First-principles data

Calculations on In2B4P3Sb3 in P3m1, #156 with HSE06 yield an electron effective mass of 0.21 m_e.

Calculations on HgMg3TeSe3 in R3m, #160 with PBEsol+D3(BJ) (remark: doubtful: it includes the strain energy of another functional's geometry) yield a formation energy referenced to the P-43m phases of HgMg3Se4 and HgMg3Te4 of 13.26 meV/atom.

Calculations on Cr2Tl in I4/mmm, #139 with r²SCAN yield a lowest optical-branch frequency at the BZ center (negative for an imaginary mode) of 124.9 cm^-1.

With BEEF-vdW, we obtain for PtNi2Ge3 in P4/mmm, #123 a formation energy from the elements of -0.1 eV/atom.

Calculations on Mg2Sc2Pt3 in R-3m, #166 with r²SCAN yield a formation energy from the elements of -1.1 eV/atom.

With MACE-MPA-0 (machine-learned potential), we obtain for CsKNaAs in P-3m1, #164 a lowest optical-branch frequency at the BZ center (negative for an imaginary mode) of 30.00 cm^-1.

Calculations on YScSi2 in Amm2 (on the lattice of YScGe2) with r²SCAN (remark: without LO-TO splitting) yield a top zone-centre optical mode of 326 cm^-1.

Calculations on AlIn3NP3 in Cm, #8 with r²SCAN yield an a-axis lattice constant of 12.84 Å, a lattice parameter b of 3.949 Å, a lattice constant c of 6.840 Å, a density ρ of 4.661 g/cc, an average nearest-neighbor distance of 2.257 Å and a β (conventional cell) of 100.7 deg.

With PBEsol, we obtain for Nb3Mo3SnGe in R3, #146 a volume of 16 Å^3/atom.

Calculations on SrAuBi in P63/mmc, #194 with PBEsol yield a lowest optical-branch frequency at the BZ center (negative for an imaginary mode) of -34.49 cm^-1.

Calculations on Nb3W3Mo3Mn2Fe in Imm2, #44 with r²SCAN (remark: doubtful) yield a magnetic moment per atom of 0.1 μB/atom.

With mTASK, we obtain for ordered GeS0.25Se0.75 in R-3m, #166 (remark: doubtful: the gap is so narrow that the bands may be crossed or inverted) a calculated smallest direct gap of 0.136 eV.

With PBEsol, we obtain for TiTa2Pt in Ama2, #40 a lowest optical-branch frequency at the BZ center (negative for an imaginary mode) of 94.87 cm^-1, a dimensionless electron–phonon coupling λel-ph of 0.325 and an electron mean free path λ (300 K) of 5.502 nm.

With HISS, we obtain for Cd2Mg3S2Te3 in R3m, #160 (-1% (0001) biaxial strain) a volume of 29 Å^3/atom.

Calculations on Cd3Zn2Se4Te in Cm, #8 (at 4 GPa) with HSE06 yield a volume of 26 Å^3/atom.

With HSE06, we obtain for NbZr2CN2 in I4mm (on the lattice of HfZr2CN2) a DOS near EF (about ±0.2 eV) of 0.275 states/eV per atom.

With r²SCAN, we obtain for Rb2TaCl3F in Immm, #71 a density ρ of 4.549 g/cc, an average nearest-neighbor distance of 2.619 Å, an a-axis lattice constant of 4.319 Å, a lattice parameter b of 4.871 Å, a lattice constant c of 16.56 Å and an average nearest-neighbor distance at the 2-coordinate Ta site of 2.159 Å.

With PBEsol, we obtain for ZrSnO4 in I-4m2 (+2.4% biaxial strain in the (001) plane) a strain energy of 11.25 meV/atom and a mean in-plane stress (negative in compression) of 5.429 GPa.

With r²SCAN, we obtain for Li2Ta2SeS3 in P3m1, #156 (+0.75% strain applied along the [1-100] axis) (remark: without LO-TO splitting) a top zone-centre optical mode of 451 cm^-1.

With r2SCAN+rVV10, we obtain for NiCu in I41/amd, #141 (fixed AuCu cell) a magnetic moment per atom of 0.4 μB/atom.

Calculations on ordered TaSi1.5Ge2.5 in R3m, #160 with PET-OMat-S (machine-learned potential) (remark: without LO-TO splitting) yield a top zone-centre optical mode of 388 cm^-1.

With PBEsol, we obtain for Rb2HgSe in Fm-3m a bulk modulus B0 of 18 GPa.

With LDA, we obtain for SrCuCl4 in I4/mcm, #140 (remark: not the ground state; doubtful) a volume of 23 Å^3/atom.

Calculations on Zr2PdSb3 in P-4m2 with r²SCAN yield a density ρ of 8.031 g/cc, an average nearest-neighbor distance of 2.913 Å, an a-axis lattice constant of 3.954 Å, a lattice constant c of 8.652 Å and an average nearest-neighbor distance at the 8-coordinate Pd site of 2.903 Å.

With HSE06, we obtain for InGaSb2 in P-4m2 (+3.6% shear strain between [110] and [001]) a calculated smallest direct gap of 0.272 eV. Experimentally, unstrained Ga0.5In0.5Sb (alloy, F-43m) has a band gap of 0.43 eV.

With PBEsol, we obtain for Ag2AuTlTiO4 in P-42m, #111 (remark: doubtful: the gap is so narrow that the bands may be inverted) an electron effective mass of 0.64 m_e.

With r2SCANh, we obtain for In2Al4P3As3 in P3m1, #156 a calculated smallest direct gap of 2.486 eV.

Calculations on CdTa2O6 in C2/m, #12 with r²SCAN yield an average nearest-neighbor distance at the 6-coordinate Cd site of 2.340 Å.

Calculations on Sr2ZnTe2F2 in P-4m2, #115 with r²SCAN yield a calculated band gap of 2.3 eV.

With LDA, we obtain for rock-salt GaTe in Fm-3m a volume of 24 Å^3/atom. Experiment gives GaTe (C2/m) a volume of 29.94 Å³/atom (diffraction).

With r2SCAN+SOC, we obtain for CaVMnP2 in I-4m2, #119 (remark: doubtful) a magnetic moment per atom of 0.4 μB/atom.

Calculations on ordered GeSe0.5Te0.5 in R3m, #160 with LAK (remark: doubtful: the gap is so narrow that the bands may be inverted) yield an electron effective mass of 0.23 m_e.